Pt2AgAu in P2/m, +1% biaxial strain in the (001) plane
functional: DFT (PBEsol)
mean atomic volume: 15.9 Å³/atom

MgCdZnO3 in P3m1
functional: DFT (r2SCAN)
remark: doubtful
directionally averaged hole effective mass (harmonic mean): 0.772 m_0

CoH6La in R-3m, no. 166, under biaxial strain of -1.5% in the (0001) plane, other dimensions fixed
functional: DFT (LDA)
frequency of the lowest Γ-point optical mode (negative values denote imaginary frequencies): 117.8 cm^-1
mean clamped-ion dielectric constant: 8.964
directionally averaged long-wavelength refractive index: 2.994
birefringence n_∥ − n_⊥ relative to the optic axis: 0.028

Al2GaSb3 in I-4m2, no. 119, pressurized to 0.5 GPa
functional: hybrid DFT (HSE06)
computed E_g: 1.42 eV

MgO2Zn in R3m, no. 160, +3.6% (10-10) biaxial strain
functional: GW (G0W0 from r2SCAN)
computed E_g (direct): 3.379 eV
lab value: MgO2Zn (alloy, P63mc): band gap 4.5 eV (film)

yttrium scandate (YScO3) in P6_3/mmc, no. 194
functional: BLYP
mean atomic volume: 14.2 Å³/atom

FIPb in P4/nmm, no. 129
functional: DFT (r2SCAN)
remark: without LO-TO splitting
highest-frequency Γ mode without LO–TO splitting: 274 cm^-1

InS8Sb2Y in C2/m, no. 12
functional: r2SCAN+D3(BJ)
remark: doubtful
directionally averaged hole effective mass (harmonic mean): 1.438 m_0

Cs2CaH2F2 in I4/mmm
functional: hybrid DFT (HSE06)
mean atomic volume: 23.0 Å³/atom

Pd5Sn in C2/m, +3% biaxial strain in the (010) plane
functional: PET-OMat-S (machine-learned potential)
mean atomic volume: 16.3 Å³/atom

SrHfO3 in Cmcm, +1.5% biaxial strain in the (001) plane
functional: DFT (PBEsol)
computed E_g (direct): 3.102 eV
lab value: SrHfO3 (Pnma): band gap 6.1 eV (film, spectroscopic ellipsometry)

AsBiO6Sc2 in R3m, no. 160
functional: MACE-MPA-0 (machine-learned potential)
enthalpy of formation: -2.51 eV per atom

BNaO4V in I-4, no. 82
functional: DFT (r2SCAN)
computed E_g: 0.60 eV

Ga2AlB3N2P4 in Cm
functional: DFT (r2SCAN)
bulk elastic modulus: 143 GPa

Mo2S8WZr in P-6m2, no. 187
functional: rVV10
remark: without LO-TO splitting
highest-frequency Γ mode without LO–TO splitting: 425 cm^-1

β-magnesium pyrovanadate, uniaxial [100] strain of +0.8%
functional: DFT (PBEsol)
strain energy E_s: 0.261 meV/atom
axial stress under uniaxial loading (tensile positive): 0.853 GPa

KRbSe5 in Cm, no. 8
functional: AM05+SOC
remark: doubtful: it includes the strain energy of another functional's geometry
enthalpy of formation: -0.58 eV per atom

NaNCO in R3m
functional: GW (G0W0 from PBE)
computed E_g: 7.69 eV

Rb2KTeH in P4/mmm, +1% uniaxial strain along [100]
functional: DFT (PBEsol)
mean atomic volume: 32.8 Å³/atom

BaCaGaPt in R3m, no. 160
functional: PET-OMAD-S (machine-learned potential)
Hill-averaged shear modulus G_H: 8.31 GPa
isotropic Young's modulus in the Voigt–Reuss–Hill (VRH) scheme: 22.84 GPa
stiffness matrix element C11: 64.35 GPa
stiffness matrix element C12: 43.18 GPa
stiffness matrix element C13: 18.51 GPa
stiffness matrix element C33: 27.65 GPa

Ca2Pt3Sb in R-3m, no. 166
functional: DFT (r2SCAN)
ρ_ab (phonon-limited, 300 K): 21.48 uOhm cm
phonon resistivity ρ_ph parallel to c at T = 300 K: 7.901 uOhm cm
e-ph coupling constant: 0.302
electron mean free path at 300 K: 11.14 nm

In2Ga5AlP8 in P3m1
functional: DFT (LDA)
directionally averaged hole effective mass (harmonic mean): 0.298 m_0

S4Se2Zr3 in P3m1, no. 156
functional: GW (G0W0 from HSE06)
computed E_g: 1.66 eV

Lu2YBiO6 in R3
functional: rev-vdW-DF2
remark: doubtful: it includes the strain energy of another functional's geometry
enthalpy of formation: -3.15 eV per atom

Au3Li in Pm-3m, no. 221
functional: DFT (r2SCAN)
N(E) within ~0.2 eV of E_F: 0.314 states/eV per atom
mean carrier speed at the Fermi energy: 7.969 10⁵ m/s
directionally averaged bare plasma frequency: 6.654 eV
direction-averaged resistivity scaling figure of merit (ρ_0λ): 11.84 10⁻¹⁶ Ω m²

Al4As5Ga in I-4m2, no. 119
functional: GFN1-xTB (tight binding)
remark: without LO-TO splitting
highest-frequency Γ mode without LO–TO splitting: 369 cm^-1

Pd4Zn2AgSn in P4/mmm
functional: hybrid DFT (HSE06)
mean atomic volume: 15.7 Å³/atom

Ca2SSe2Sr in Immm, no. 71, -1.2% (001) biaxial strain
functional: DFT (r2SCAN)
frequency of the lowest Γ-point optical mode (negative values denote imaginary frequencies): 113.5 cm^-1
mean clamped-ion dielectric constant: 4.845
directionally averaged long-wavelength refractive index: 2.201

Al5AsSb4 in I-4m2, no. 119
functional: DFT (PBEsol)
stiffness matrix element C13: 42.65 GPa
stiffness matrix element C33: 83.46 GPa
stiffness matrix element C44: 38.60 GPa
isotropic Poisson ratio (VRH): 0.272
empirically predicted hardness H_V: 4.598 GPa
longitudinal sound speed in the polycrystalline material: 4.837 km/s

Ta4WMoCu2 in Amm2
functional: PET-OMAD-S (machine-learned potential)
Hill-averaged shear modulus G_H: 75.48 GPa
isotropic Young's modulus in the Voigt–Reuss–Hill (VRH) scheme: 201.6 GPa
isotropic Poisson ratio (VRH): 0.335
longitudinal sound speed in the polycrystalline material: 4.505 km/s
isotropic aggregate V_S: 2.242 km/s
elastic Debye temperature θ_D: 299.6 K

Rh3W2Zn in P4/mmm, no. 123
functional: PET-OMat-S (machine-learned potential)
frequency of the lowest Γ-point optical mode (negative values denote imaginary frequencies): 79.35 cm^-1

MoS3Se5W3 in P3m1, no. 156, +1% (0001) biaxial strain
functional: HISS
computed E_g: 0.86 eV